When ZrSnS$_{3}$ [Pnma, no. 62] is calculated with HSE06+D3, the computed smallest valence-to-conduction band separation at the same k-point is 1.28 eV, the computed band-gap energy (incl. SOC) is 1.28 eV, the ρ$_{calc}$ is 4.51 g/cm³ and the signed distance to the hull of all other phases (positive above) is -9 meV/atom. In the lab, it shows a band gap of 1.21 eV (powder, optical measurement), a band gap of 1.16 eV (powder, optical measurement) and a density of 4.302 g/cm³ (orthorhombic, calculated from X-ray cell).